DFT (LDA) gives ordered Al0.8Ga0.2 (I4/m) (remark: without LO-TO splitting) a maximum zone-center phonon frequency (no LO-TO splitting) of 294 cm^-1.

HSE06+D3 predicts that InGa3Te3S (P3m1) (+2% biaxial strain in the (0001) plane) (remark: without LO-TO splitting) has a maximum zone-center phonon frequency (no LO-TO splitting) of 285 cm^-1.

DFT-PBEsol predicts that Zr2TaC2 (C2/c) (remark: without LO-TO splitting) has a maximum zone-center phonon frequency (no LO-TO splitting) of 661 cm^-1.

rVV10 gives ordered SnSSe0.5Te0.5 (P3m1) (remark: without LO-TO splitting) a maximum zone-center phonon frequency (no LO-TO splitting) of 288 cm^-1.

HISS gives LaRh2Si2N (I4/mmm) (remark: without LO-TO splitting) a maximum zone-center phonon frequency (no LO-TO splitting) of 1007 cm^-1.

PET-MAD-S 1.6 (machine-learned potential) gives Rb2PdF5 (P4/mmm) (at 2.5 GPa) (remark: without LO-TO splitting) a maximum zone-center phonon frequency (no LO-TO splitting) of 552 cm^-1.

PET-OMat-S (machine-learned potential) predicts that MoRh2Zn (P4/mmm) (remark: without LO-TO splitting) has a maximum zone-center phonon frequency (no LO-TO splitting) of 233 cm^-1.

MACE-MPA-0 (machine-learned potential) gives Ca2ScN3 (Immm) (remark: without LO-TO splitting) a maximum zone-center phonon frequency (no LO-TO splitting) of 375 cm^-1.

DFT-r2SCAN gives Pb2CdSnTe4 (P4mm) (-1.6% biaxial strain in the (110) plane) (remark: without LO-TO splitting) a maximum zone-center phonon frequency (no LO-TO splitting) of 127 cm^-1.

DFT (LDA) gives SrMgPCl (P3m1) (remark: without LO-TO splitting) a maximum zone-center phonon frequency (no LO-TO splitting) of 318 cm^-1.

DFT-PBEsol predicts that Sn4CdTe5 (I4/m) (remark: without LO-TO splitting) has a maximum zone-center phonon frequency (no LO-TO splitting) of 110 cm^-1.

PET-OMAD-S (machine-learned potential) gives SnGe4C (I-4m2) (remark: without LO-TO splitting) a maximum zone-center phonon frequency (no LO-TO splitting) of 490 cm^-1.

DFT-PBEsol predicts that BaTl2As2 (R-3m) (remark: without LO-TO splitting) has a maximum zone-center phonon frequency (no LO-TO splitting) of 154 cm^-1.

DFT-r2SCAN gives HfTiN2O (I4mm) (remark: without LO-TO splitting) a maximum zone-center phonon frequency (no LO-TO splitting) of 809 cm^-1.

DFT-PBEsol predicts that α-cadmium sulfate (remark: without LO-TO splitting) has a maximum zone-center phonon frequency (no LO-TO splitting) of 1114 cm^-1.

DFT-r2SCAN gives In3NAs2 (P3m1) (remark: without LO-TO splitting) a maximum zone-center phonon frequency (no LO-TO splitting) of 495 cm^-1.

PET-OMat-S (machine-learned potential) predicts that HgCu4 (I4/m) (remark: without LO-TO splitting) has a maximum zone-center phonon frequency (no LO-TO splitting) of 185 cm^-1.

PET-MAD-S 1.6 (machine-learned potential) predicts that Ba2Zn4Al2SiGe (Amm2) (remark: without LO-TO splitting) has a maximum zone-center phonon frequency (no LO-TO splitting) of 329 cm^-1.

DFT-PBEsol gives Be2Cd3STe4 (Imm2) (at 8 GPa) (remark: without LO-TO splitting) a maximum zone-center phonon frequency (no LO-TO splitting) of 629 cm^-1.

PET-OMAD-S (machine-learned potential) predicts that ScGe (Cmcm) (+3% shear strain between [001] and [100]) (remark: without LO-TO splitting) has a maximum zone-center phonon frequency (no LO-TO splitting) of 280 cm^-1.

DFT-HSE06 gives Na2PtSe2 (Cmc2_1) (+1.2% uniaxial strain along [010]) (remark: without LO-TO splitting) a maximum zone-center phonon frequency (no LO-TO splitting) of 229 cm^-1.

DFT-r2SCAN gives Mn4Ni4BiSb3 (P-43m) (remark: without LO-TO splitting) a maximum zone-center phonon frequency (no LO-TO splitting) of 233 cm^-1.

DFT-PBEsol gives Ca2AsH (P-3m1) (remark: without LO-TO splitting) a maximum zone-center phonon frequency (no LO-TO splitting) of 490 cm^-1.

DFT-r2SCAN predicts that aluminum arsenide (AlAs) (Pa-3) (on the lattice of GaAs) (remark: without LO-TO splitting) has a maximum zone-center phonon frequency (no LO-TO splitting) of 365 cm^-1. Measurements on unstrained AlAs (zinc blende, F-43m) find a highest zone-centre phonon of 363 cm⁻¹ (Raman).